{"formula": "Mg9Se8I2", "sg": "P-3m1", "xc": "r2SCAN", "energy of formation [eV/atom]": -1.40}
{"formula": "SrTeO₄ (strontium tellurate)", "sg": "No. 13", "xc": "HSE06", "energy of formation [eV/atom]": -1.74}
{"formula": "Cs₂CdH₄", "sg": "No. 139", "xc": "r2SCAN+rVV10", "energy of formation [eV/atom]": -0.20}
{"formula": "LiSr₂Bi", "sg": "No. 225", "xc": "HSE06", "energy of formation [eV/atom]": -0.54}
{"formula": "ZrRhCu2", "sg": "I4/mmm", "xc": "r2SCAN", "energy of formation [eV/atom]": -0.45}
{"formula": "Rb₂TiP₂", "sg": "No. 72", "xc": "r2SCAN", "energy of formation [eV/atom]": -0.82}
{"formula": "HgBr₂Cl₄", "sg": "No. 10", "xc": "PBE", "energy of formation [eV/atom]": -0.28}
{"formula": "Cs₃LuGe₃O₉", "sg": "No. 63", "xc": "r2SCAN", "energy of formation [eV/atom]": -2.18}
{"formula": "ErRu₂P₂", "sg": "No. 139", "xc": "r2SCAN", "energy of formation [eV/atom]": -1.13}
{"formula": "L12 MnZn₃", "xc": "r2SCAN", "energy of formation [eV/atom]": -0.10}
{"formula": "LaSbSe", "sg": "No. 139", "xc": "PBEsol", "energy of formation [eV/atom]": -1.53}
{"formula": "Ca₃Y₅P₄", "sg": "No. 166", "xc": "r2SCAN", "energy of formation [eV/atom]": -1.23}
{"formula": "KAlHF₃", "sg": "No. 47", "xc": "r2SCAN+rVV10", "energy of formation [eV/atom]": -2.81}
{"formula": "TlAgBe₂Te₄", "sg": "No. 82", "xc": "r2SCAN", "energy of formation [eV/atom]": -0.29}
{"formula": "K₃WO₃(PO₄)", "sg": "No. 156", "xc": "r2SCAN", "energy of formation [eV/atom]": -2.35}
{"formula": "cubic perovskite BTO", "xc": "r2SCAN", "energy of formation [eV/atom]": -3.40, "experiment": "BaTiO3 (P4mm): formation enthalpy -1659.8 kJ/mol (298 K)"}
{"formula": "Li₃PtSi", "sg": "No. 160", "xc": "PBEsol", "energy of formation [eV/atom]": -0.61}
{"formula": "LiNbRhAl", "sg": "No. 216", "xc": "r2SCAN", "energy of formation [eV/atom]": -0.61}
{"formula": "Lu₂Al", "sg": "No. 194", "xc": "r2SCAN+rVV10", "energy of formation [eV/atom]": -0.32}
{"formula": "ZrRhSb", "sg": "No. 186", "xc": "r2SCAN", "energy of formation [eV/atom]": -0.95}
{"formula": "Sr₃MgGe₂O₈", "sg": "No. 15", "xc": "r2SCAN", "energy of formation [eV/atom]": -2.70}
{"formula": "MnGeTe2", "sg": "I41/amd", "xc": "r2SCAN+rVV10", "energy of formation [eV/atom]": -0.26}
{"formula": "TaNb₅As₄Se₁₀", "sg": "No. 107", "xc": "HSE06", "energy of formation [eV/atom]": -0.80}
{"formula": "FeO", "sg": "C2/c", "xc": "r2SCAN+U", "energy of formation [eV/atom]": -1.43, "experiment": "FeO (Fm-3m): formation enthalpy -272 kJ/mol (powder, tabulated thermochemical value)"}
{"formula": "In₂GeSiO₆", "sg": "No. 5", "xc": "HSE06", "energy of formation [eV/atom]": -1.82}
{"formula": "Sc₂OsAg", "sg": "No. 225", "xc": "r2SCAN", "energy of formation [eV/atom]": -0.39}
{"formula": "LiSH (lithium hydrosulfide)", "sg": "No. 9", "xc": "r2SCAN+rVV10", "energy of formation [eV/atom]": -0.87, "experiment": "LiSH (phase not stated): formation enthalpy -60.1 kcal/mol (298 K)"}
{"formula": "RbSnBi", "sg": "No. 187", "xc": "r2SCAN+rVV10", "energy of formation [eV/atom]": -0.34}
{"formula": "inverse spinel magnesium orthostannate", "sg": "No. 74", "xc": "r2SCAN", "energy of formation [eV/atom]": -2.50}
{"formula": "Ca₂NiCd", "sg": "No. 63", "xc": "r2SCAN", "energy of formation [eV/atom]": -0.18}
{"formula": "CsNa(BF₄)₂", "sg": "No. 148", "xc": "r2SCAN", "energy of formation [eV/atom]": -3.21}
{"formula": "rhombohedral tin(II) telluride", "xc": "r2SCAN+rVV10", "energy of formation [eV/atom]": -0.28, "experiment": "SnTe (Fm-3m): formation enthalpy -60.6 kJ/mol (give or take 0.043, at 298 K, by mass spectrometry of the vapour)"}